{"formula": "Cd₄AgGaO₆", "sg": "P2/m", "xc": "DFT-PBEsol", "remark": "doubtful", "N(E) within ~0.4 eV of EF [states/eV per atom]": 0.122}
{"formula": "TiMo₃Te₈", "sg": "P6̄m2", "xc": "optB88-vdW", "N(E) within ~0.4 eV of EF [states/eV per atom]": 0.266}
{"formula": "Mo₃SnS₈", "sg": "Imm2", "xc": "PBE+D3(BJ)", "N(E) within ~0.4 eV of EF [states/eV per atom]": 0.219}
{"formula": "CdSn₅O₆", "sg": "Pmm2", "case": "-4.5% equibiaxial strain in (001), other strain components zero", "xc": "DFT (LDA)", "N(E) within ~0.4 eV of EF [states/eV per atom]": 0.133, "E_strained − E_unstrained [meV per atom]": 42.36, "average in-plane stress (σxx + σyy)/2 (tensile > 0) [GPa]": -10.69}
{"formula": "copper manganese tin selenide", "sg": "Fmm2", "xc": "DFT-PBEsol", "N(E) within ~0.4 eV of EF [states/eV per atom]": 0.250, "spin polarization P close to the Fermi level [%]": 14.26, "maximum local spin moment [Bohr magnetons]": 4.507}
{"formula": "TiRuO₄", "sg": "P4̄2₁m", "xc": "AM05", "N(E) within ~0.4 eV of EF [states/eV per atom]": 0.528}
{"formula": "Ti8Al4CN3", "sg": "P2/m", "case": "+3% biaxial strain in the (001) plane", "xc": "DFT (r2SCAN)", "remark": "doubtful: the average over energy may be far from the value at the Fermi level itself, and can even change the other way", "N(E) within ~0.4 eV of EF [states/eV per atom]": 0.437}
{"formula": "ordered TaW₀.₅Mo₁.₅C₃", "sg": "Cm", "xc": "DFT (LDA)", "N(E) within ~0.4 eV of EF [states/eV per atom]": 0.469}
{"formula": "MnGa₄", "sg": "Im3̄m", "xc": "DFT-PBEsol", "remark": "doubtful", "N(E) within ~0.4 eV of EF [states/eV per atom]": 0.355}
{"formula": "Ti3MoSi8", "sg": "C222", "xc": "DFT-PBEsol", "N(E) within ~0.4 eV of EF [states/eV per atom]": 0.342}
{"formula": "FeGa₂Se₄", "sg": "I4̄2m", "xc": "DFT-PBE", "N(E) within ~0.4 eV of EF [states/eV per atom]": 0.316, "maximum local spin moment [Bohr magnetons]": 3.169}
{"formula": "iron digermanide", "sg": "Fmmm", "case": "biaxial ε∥ = +1%, (001) plane", "expt.": "unstrained FeGe2 (tetragonal Al2Cu type, I4/mcm): ordered moment 1.2 μB (for Fe)", "xc": "DFT-PBE", "N(E) within ~0.4 eV of EF [states/eV per atom]": 0.441, "maximum local spin moment [Bohr magnetons]": 1.355}
{"formula": "SnWS4", "sg": "Imma", "case": "+1% biaxial strain in the (001) plane", "xc": "DFT-PBE", "N(E) within ~0.4 eV of EF [states/eV per atom]": 0.368, "E_strained − E_unstrained [meV per atom]": 1.036, "average in-plane stress (σxx + σyy)/2 (tensile > 0) [GPa]": 0.681}
{"formula": "WMoN2", "sg": "P3m1", "case": "P3m1 order with 6% unlike pairs", "xc": "DFT (LDA)", "N(E) within ~0.4 eV of EF [states/eV per atom]": 0.365, "total energy with respect to the P3m1 configuration with 12% unlike-atom pairs [meV per atom]": 3.222}
{"formula": "ZrV₃O₈", "sg": "P4̄m2", "xc": "DFT (r2SCAN)", "N(E) within ~0.4 eV of EF [states/eV per atom]": 0.445, "spin polarization P close to the Fermi level [%]": 99.94, "maximum local spin moment [Bohr magnetons]": 1.126}
{"formula": "HfFe6Ge6-type LuMn₆Sn₆", "case": "FM ordering", "expt.": "LuMn6Sn6 (P6/mmm): ordered moment 2.14 μB (for Mn, 2 K, neutron diffraction)", "xc": "DFT (r2SCAN)", "N(E) within ~0.4 eV of EF [states/eV per atom]": 0.678, "spin polarization P close to the Fermi level [%]": -35.19, "maximum local spin moment [Bohr magnetons]": 3.210}
{"formula": "Mo₃TaS₆Se₂", "sg": "P3m1", "xc": "PBE+D3(BJ)", "N(E) within ~0.4 eV of EF [states/eV per atom]": 0.180}
{"formula": "MgIr6Ga6", "sg": "P6/mmm", "case": "at 16 GPa", "xc": "DFT-PBE", "N(E) within ~0.4 eV of EF [states/eV per atom]": 0.578}
{"formula": "PdN₆H₁₂O₄", "sg": "C2/m", "xc": "rev-vdW-DF2", "remark": "doubtful: the cells may be in different spin or electronic states, so their differences needn't come from the stated change", "N(E) within ~0.4 eV of EF [states/eV per atom]": 0.248}
{"formula": "Ta6NbC7", "sg": "Immm", "case": "-1% biaxial strain in the (001) plane", "xc": "DFT (r2SCAN)", "N(E) within ~0.4 eV of EF [states/eV per atom]": 0.302, "E_strained − E_unstrained [meV per atom]": 5.127, "average in-plane stress (σxx + σyy)/2 (tensile > 0) [GPa]": -7.427}
{"formula": "AgSbOTe", "sg": "P3m1", "xc": "PBE+D3(BJ)", "N(E) within ~0.4 eV of EF [states/eV per atom]": 0.410}
{"formula": "ordered TiGe₀.₅Si₁.₅", "sg": "C222", "case": "uniaxial [001] strain of +1.5%", "xc": "DFT-PBE", "remark": "doubtful: the average over energy may be far from the value at the Fermi level itself, and can even change the other way", "N(E) within ~0.4 eV of EF [states/eV per atom]": 0.382}
{"formula": "CuAsO", "sg": "Pnma", "xc": "DFT-PBE", "N(E) within ~0.4 eV of EF [states/eV per atom]": 0.130}
{"formula": "RuCo₃Si₈", "sg": "R3̄m", "case": "biaxial ε∥ = -1.2%, (0001) plane", "xc": "DFT (r2SCAN)", "N(E) within ~0.4 eV of EF [states/eV per atom]": 0.307, "E_strained − E_unstrained [meV per atom]": 4.168, "average in-plane stress (σxx + σyy)/2 (tensile > 0) [GPa]": -4.257}
{"formula": "CoPd3Cu2Sn6", "sg": "P-3m1", "case": "-3% uniaxial strain along [0001]", "xc": "DFT-PBEsol", "remark": "doubtful: the average over energy may be far from the value at the Fermi level itself, and can even change the other way", "N(E) within ~0.4 eV of EF [states/eV per atom]": 0.496}
{"formula": "rhombohedral elemental bismuth", "sg": "R3̄m", "xc": "MS2", "remark": "doubtful", "N(E) within ~0.4 eV of EF [states/eV per atom]": 0.167}
{"formula": "RuIr₃O₈", "sg": "C2/m", "xc": "TPSS", "N(E) within ~0.4 eV of EF [states/eV per atom]": 0.467}
{"formula": "Mg₁₄AgSb", "sg": "P6̄m2", "case": "uniaxial [0001] strain of +1%", "xc": "TPSS", "N(E) within ~0.4 eV of EF [states/eV per atom]": 0.382}
{"formula": "ordered Ta₀.₅Nb₀.₅N", "sg": "P6̄", "case": "[112̄0]–[11̄00] shear strain: +1.5%", "xc": "DFT-PBE", "N(E) within ~0.4 eV of EF [states/eV per atom]": 0.126}
{"formula": "CsCl-type MnPd", "case": "uniaxial [001] strain of -1%", "xc": "LDA (VWN)", "remark": "doubtful", "N(E) within ~0.4 eV of EF [states/eV per atom]": 0.625}
{"formula": "WMo₇Ir₅Pt₃", "sg": "Pm", "case": "uniaxial [001] strain of -1%", "xc": "DFT-PBE", "N(E) within ~0.4 eV of EF [states/eV per atom]": 0.591}
{"formula": "Ta₇Fe₆", "sg": "R3̄m", "case": "biaxial ε∥ = +0.8%, (0001) plane", "xc": "DFT-PBEsol", "N(E) within ~0.4 eV of EF [states/eV per atom]": 1.099, "spin polarization P close to the Fermi level [%]": -13.30, "maximum local spin moment [Bohr magnetons]": 1.145, "E_strained − E_unstrained [meV per atom]": 2.336, "average in-plane stress (σxx + σyy)/2 (tensile > 0) [GPa]": 3.131}